HSE06 predicts that Ir4PdAuZn6 [I4/mmm] has a theoretical band gap of 0.00 eV.
HLE16 gives monoclinic CH2ClF [P2_1] (at 4 GPa) a theoretical band gap of 7.05 eV.
r2SCAN-L gives trigonal RuCuAl [P-3m1] a theoretical band gap of 0.00 eV.
PBEsol gives cubic CaMgGe [F-43m] (on the lattice of CaMgSi) a theoretical band gap of 0.66 eV.
LAK gives trigonal Ga3PSb2 [P3m1] (+3% shear strain between [0001] and [11-20]) a theoretical band gap of 0.00 eV.
HSE06 predicts that trigonal TiSi2C3 [P3m1] (at 5 GPa) has a theoretical band gap of 1.62 eV.
HSE06 predicts that low-pressure Mg3BN3 (at 12 GPa) has a theoretical band gap of 2.73 eV.
HSE12 predicts that trigonal TiHfSSe3 [P3m1] (at 1 GPa) (remark: doubtful) has a theoretical band gap of 0.62 eV.
r²SCAN predicts that rhombohedral B2Al3P2As3 [R3m] has a theoretical band gap of 0.78 eV.
HSE06 gives monoclinic Sr4CaCdO6 [C2/m] a theoretical band gap of 4.25 eV.
PBEsol+U predicts that Mg2PbZnSe4 [I-42m] has a theoretical band gap of 1.26 eV.
HSE06 gives Al2PAs [P3m1] (+3% uniaxial strain along [0001]) a theoretical band gap of 2.25 eV.
mBJ predicts that trigonal SrRuTeO6 [P312] (-2.4% uniaxial strain along [0001]) has a theoretical band gap of 1.42 eV.
HSE06 predicts that tetragonal LiCu2SbS4 [I-42m] has a theoretical band gap of 1.50 eV.
HSE06 predicts that tetragonal TiSe2 [P4_2/mnm] has a theoretical band gap of 0.00 eV. When TiSe2 (1T, normal state (1x1x1), P-3m1) is measured, the band gap is 0.08 eV (300 K, ARPES).
HSE06 gives CdIn2SiO6 [R3] (+1.5% biaxial strain in the (0001) plane) a theoretical band gap of 2.85 eV.